Simulation summary

compound	symmetry	system	theory	remark	result	experimental value
TaNiOs2	Cmcm	-	r2SCAN	-	calculated VBM–CBM gap 0.00 eV	-
EuCuAs	P63/mmc	-	r2SCAN	-	G 48 GPa; tensile modulus 118 GPa	-
Mg3Sc2Si3O12	Ia-3d	-	r2SCAN	-	net magnetic moment μ 0.00 μB per atom	-
Li2MgSn	F-43m	-	PBE	-	calculated VBM–CBM gap 0.00 eV	-
Tl2ReF6	Fm-3m	-	PBEsol, on the structure from r²SCAN+rVV10, of the electrons alone	-	index of refraction (GGA-PBEsol) 1.768; optical birefringence from the PBEsol functional 0.000	-
CsScCl3	P63/mmc	-	HSE06	-	Heyd–Scuseria–Ernzerhof (HSE06) energy gap Eg 1.21 eV	-
KCdGeAs2	P-1	-	HSE06	-	calculated VBM–CBM gap 1.32 eV	-
RbLiAl2Se4	P21/m	-	HSEsol	-	enthalpy of formation -1.23 eV/atom	-
SrCrCl4	I4/mcm	element: Cr	PBEsol+U+V	-	average U value from linear response theory 5.91 eV; average metal–ligand intersite Hubbard V from linear response 0.46 eV; d-projected weight at the valence-band maximum (VBM) within PBEsol+U+V 6 %	-
KIr4Zn2P2	P4/mmm	-	r2SCAN	-	net magnetic moment μ 0.00 μB per atom	-
CeMn2SiN	Cmcm	-	r2SCAN	-	cell volume per atom 15.1 Å3/atom	-
Co5Pt4H	I-4m2	-	r2SCAN	-	net magnetic moment μ 1.12 μB per atom	-
AcBiTe	Pnma	-	r2SCAN	the crystal is unstable	energy change ΔE on giving off solid Te 1.57 eV/atom	-
CsAuCl3	C2/m	-	HSE06	-	calculated VBM–CBM gap 2.18 eV	-
Mn3Ni2Si	Fd-3m	double counting: fixed, kelvin: 600	PBEsol+DMFT at 600 K with a fixed double counting, paramagnetic	-	energy gap from paramagnetic DMFT 0.0 eV; maximum persistent local magnetic moment along one axis in the paramagnetic state (DMFT) 3.5 Bohr magnetons; largest equal-time local moment ⟨m_z²⟩^(1/2) from dynamical mean-field theory (DMFT) 3.70 Bohr magnetons	-
LaRu4B4	P42/n	-	r2SCAN	-	calculated density 8.54 g cm⁻³; E_hull (compound itself excluded from the hull) 10 meV per atom; energy of cohesion 6.51 eV/atom; electronic density of states at the Fermi level N(EF) 0.72 per eV per atom	-
Ir2BeSi	R-3m	-	a learned potential, which relaxed it where DFT didn't	-	equilibrium volume predicted by a machine-learned interatomic potential 11.79 Å3/atom; formation energy E_f from a purely MLIP-based relaxation -0.614 eV/atom; energy above hull after MLIP-only relaxation 89 meV per atom	-
monoclinic GaTe	C2/m	-	r²SCAN+D4	-	cell volume per atom 30.7 Å3/atom	volume 29.94 Å³/atom (diffraction)
rhombohedral lanthanum nickel manganite	-	transition: Curie	r²SCAN+U fit to orders	-	mean-field Curie temperature from energy mapping 381 K; Curie-Weiss temperature from energy mapping 355 K; spin-wave bandwidth (total-energy mapping method) 179 meV; spin stiffness D (fit to magnetic orderings) 152 meV Å²	LaMn0.5Ni0.5O3 (alloy, orthorhombic, Pnma): Curie-Weiss temperature 300 K
cubic perovskite cesium cadmium fluoride	Pm-3m	-	r²SCAN0	-	cell volume per atom 17.7 Å3/atom	-
TiMn6Sn4As2	P6/mmm	-	r2SCAN	-	cell volume per atom 18.1 Å3/atom	-
dicalcium ruthenate	P21/c	-	r2SCAN	-	calculated density 4.63 g cm⁻³; E_hull (compound itself excluded from the hull) 24 meV per atom; energy of cohesion 5.50 eV/atom; electronic density of states at the Fermi level N(EF) 0.26 per eV per atom	-
Li2Ag4O3	C2/m	-	PBEsol, Reuss's bound at 300 K	-	Reuss-averaged bulk modulus at 300 K (PBEsol) 70 GPa	-
CaMn(BO3)2	R-3	element: Li	derived from the filling of voids (a learned potential's choice of filling)	-	interstitial lithium storage capacity 122 mAh/g	-